Computed values

[DFT (r2SCAN)] bismuth titanium tungsten oxide (Bi2TiWO8) [P222_1, #17]: ρ = 8.05 g/cm3, energy relative to competing phases = 22 meV/atom, cohesive energy per atom = 5.52 eV atom⁻¹
[DFT (r2SCAN)] Nd2Rh2Al intermetallic [Immm, #71]: ρ = 8.06 g/cm3, energy relative to competing phases = 7 meV/atom, DOS(EF) = 0.54 per eV per atom
[r2SCAN+rVV10] 1T-silicon ditelluride: cell volume per atom = 28 Å3/atom
[DFT (r2SCAN)] Mn2Pd intermetallic [Immm, #71]: maximum atomic magnetic moment μ_max = 3.96 μB, volume magnetization μ0M = 0.00 T, unsigned degree of spin polarisation at EF = 0.00 %, ferromagnetic stabilization energy relative to the lowest competing magnetic order = -283.9 meV per magnetic atom
[r2SCAN+rVV10] cesium zinc selenide (Cs4ZnSe3) [P-1, #2]: magnetic moment per atom = 0.0 Bohr magnetons per atom
[DFT (r2SCAN)] cesium copper gold phosphide (CsCu5AuP2) [P4/mmm, #123]: bulk modulus K = 35 GPa
[hybrid DFT (HSE06)] PdSeO3 [P21/m]: theoretical energy band gap = 2.8 eV [measured: PdSeO3 (P21/m): optical gap 2.71 eV (nanostructure, 2 layers, UV-vis absorption)]
[DFT (r2SCAN)] Ni4Rh intermetallic [I4/m, #87]: cell volume per atom = 11 Å3/atom